Simulation summary

At the GGA-PBEsol level, trigonal InAl2PAs2 (P3m1) shows an average volume per atom of 23.7 Å^3/atom.
According to MACE-MPA-0 (machine-learned potential), β-lead dioxide has an average volume per atom of 14.9 Å^3/atom. In the lab, PbO2 (P42/mnm) shows a volume of 13.87 Å³/atom (diffraction).